* alpha-cobalt in P6_3/mmc, No. 194, -1% biaxial strain in the (0001) plane: DFT-PBEsol (remark: doubtful) avg. Fermi velocity v_F 3.484 10⁵ m/s, E_strain 3.613 meV per atom
* In2Al4NP5 in Cm, No. 8: DFT-HSE06 calculated lowest direct bandgap 0.659 eV
* WO3 (tungsten trioxide) in Cmcm, No. 63, +1.6% biaxial strain in the (010) plane: vdW-DF-cx atomic volume 14.3 Å³ per atom [lab value: unstrained WO3 (P21/c): volume 13.22 Å³/atom (diffraction)]
* Hf3Sn3N8 in P-6, No. 174, at 10 GPa: DFT-PBE atomic volume 15.4 Å³ per atom